DFT results

1. BiBaNa in P-62m, hexagonal, (0001)-plane biaxial strain: +1.5%: SevenNet-0 (machine-learned potential) volume per atom 39.1 A^3/atom [observed: unstrained BiBaNa (P-62m): volume = 36.16 Å³/atom (diffraction)]
2. AlSc2B3N6 in P3m1, trigonal: MACE-MPA-0 (machine-learned potential) (remark: doubtful: it includes the strain energy of another functional's geometry) ΔH_f -0.58 eV per atom